Computed values

BaFe2S3 (110) surface (No. 63), 19.8 Å thick by PBEsol (remark: doubtful) => γ_surf 0.41 J/m²
indium monosulfide (No. 194), atomically thin sheet, 4 ML by HSE06@PBE => calculated Eg^dir 1.770 eV [experiment: bulk InS (Pnnm): smallest direct gap = 2.45 eV (single crystal, 290 K, electroreflectance)]
ZnGaAlO4 (No. 74) by mBJ => calculated largest spacing between adjacent energy levels near the Fermi level 5.177 eV, calculated HOMO-LUMO energy gap ΔEHL 5.177 eV
HfMoCN (P3m1), neutral N-on-C antisite, 36-atom cell by PBEsol => electronic DOS in a window of about ±0.4 eV centered on the Fermi energy 0.361 states/eV per atom
FeSe (P4/nmm), sheet, 3 layers by rev-vdW-DF2 (remark: doubtful) => cleavage energy Ecl 0.39 J/m²
KNa2SbS4 (001) surface (No. 121), 7.8 Å thick by PBE => electron affinity χ 3.54 eV
InGa2AlSb4 (No. 25), neutral missing gallium atom (site 2 of 2), biaxial ε∥ = -1.6% on (001) ≡ {001}_tet, 32 atoms/cell, μi from the pure elements by PBE+rVV10L (remark: doubtful: it includes the strain energy of another functional's geometry) => formation energy 1.44 eV
Ga2AlAs3 (Pm), Si substituting for As (site 5 of 6), 1 in 12 by PBE (remark: doubtful) => net spin magnetization integrated over the cell 0.228 μ_B, largest local magnetic moment (spin contribution) 0.021 μ_B
WMoSe2Te2 (No. 31), atomically thin sheet, 3 ML by PBE+D3(BJ) (remark: doubtful) => E_vac − EF 4.23 eV
rock-salt lithium chloride (001) surface (No. 225), 7.7 Å thick by PBEsol => valence band maximum below the vacuum level 7.01 eV
VPtNi (Imm2), (100) surface, 4.0 Å film by PBEsol => nearest-neighbor distance averaged over all atoms 2.419 Å, distance between the top and bottom atomic planes of the slab 2.697 Å, minimum nearest-neighbour distance 2.208 Å
BiSbSe2Te (R3m), sheet, 1 layer by PBE+D3(BJ) => nearest-neighbor distance averaged over all atoms 2.899 Å, vertical distance between the top and bottom atoms 7.254 Å, a-axis length 4.142 Å
CsRbKCrF6 (No. 216) by PBEsol+U => B0 41 GPa
SnSi2Ge3 (010) surface (No. 44), H-capped slab of thickness 6.1 Å by PBE0@PBE => calculated bandgap energy 2.33 eV
CoAl4 (R-3m), (10-11) surface, 4.9 Å film by PW91 => E_vac − EF 4.00 eV
Si4Ge3C (No. 215) by PBE (remark: doubtful: it includes the strain energy of another functional's geometry) => SiGe–SiC mixing energy (F-43m endmembers as reference) 281.2 meV per atom